[Meep, on r2SCAN] Fe3Ga2Mn3 [Pmmm]: wire-grid extinction ratio at 248 nm = 25.9 dB, wire-grid transmittance at 248 nm = 44 %
[DFT (r2SCAN)] S4Sc2Zn [Fd-3m]: lattice thermal conductivity along a at 300 K by the Boltzmann equation in r2SCAN = 9.07 W/(m K), lattice thermal conductivity along b at 300 K by the Boltzmann equation in r2SCAN = 9.07 W/(m K), lattice thermal conductivity along c at 300 K by the Boltzmann equation in r2SCAN = 9.07 W/(m K), free path beyond which half of the heat is carried at 300 K by the Boltzmann equation in r2SCAN = 132.0 nm, mean lattice thermal conductivity with one isotope of each element at 300 K by the Boltzmann equation in r2SCAN = 9.14 W/(m K), share of the heat-carrying phonons' scattering that is by four-phonon collisions at 300 K by the Boltzmann equation in r2SCAN = 5.6 %
[DFT (r2SCAN)] Ca2Ge2Ru [C2/m]: bulk modulus = 65 GPa
[DFT (r2SCAN)] Au3LaSi2(201) [C2/m]: work function = 3.44 eV
[r2SCAN+rVV10] CaO4Sr [C2]: density = 3.89 g/cm³, energy above competing phases = 21 meV/atom, cohesive energy = 4.75 eV/atom
[Boltzmann equation in r2SCAN+rVV10, with Hg's mass set to 112.4] Hg2MgTe3 [Cc], temperature: 300, mass of: Hg, mass: 112.4: share of the heat-carrying phonons' scattering that is by four-phonon collisions at 300 K by the Boltzmann equation in r2SCAN, with one element's mass changed = 36.4 %, free path beyond which half of the heat is carried at 300 K by the Boltzmann equation in r2SCAN, with one element's mass changed = 14.2 nm, lattice thermal conductivity along a at 300 K by the Boltzmann equation in r2SCAN, with one element's mass changed = 0.59 W/(m K), lattice thermal conductivity along b at 300 K by the Boltzmann equation in r2SCAN, with one element's mass changed = 0.55 W/(m K), lattice thermal conductivity along c at 300 K by the Boltzmann equation in r2SCAN, with one element's mass changed = 0.60 W/(m K)
[Boltzmann equation in r2SCAN] alpha-NaFeO2-type SrHfN2 [R-3m]: share of the lattice thermal conductivity that is tunnelling between modes at 300 K by the Boltzmann equation in r2SCAN = 3.68 %, ratio of the best direction's lattice thermal conductivity to the worst's at 300 K by the Boltzmann equation in r2SCAN = 1.38, lattice thermal conductivity in its worst direction at 300 K by the Boltzmann equation in r2SCAN = 5.55 W/(m K), mean width of the phonons, as a share of their frequency, in r2SCAN at 300 K = 3.7 %, mean lattice thermal conductivity in r2SCAN at 300 K = 6.97 W/(m K)
[DFT (r2SCAN)] Pt2SeTe2 [R-3m]: formation energy = -0.40 eV/atom
[hybrid DFT (HSE06)] 2H-MoSe2 [P63/mmc]: calculated least direct gap = 1.87 eV [measured: smallest direct gap = 1.54 eV (spectroscopic ellipsometry)]
[r2SCAN+rVV10] BiCsZn [P4/nmm]: formation energy = -0.35 eV/atom
[DFT (r2SCAN)] CoNb2(321) [I4/mcm], without spin polarization: surface energy = 2.72 J/m2
[DFT (r2SCAN)] CsS3 [P-1]: density = 2.98 g/cm³, energy above competing phases = -4 meV/atom, cohesive energy = 3.05 eV/atom [measured: density = 3.076 g/cm³ (triclinic)]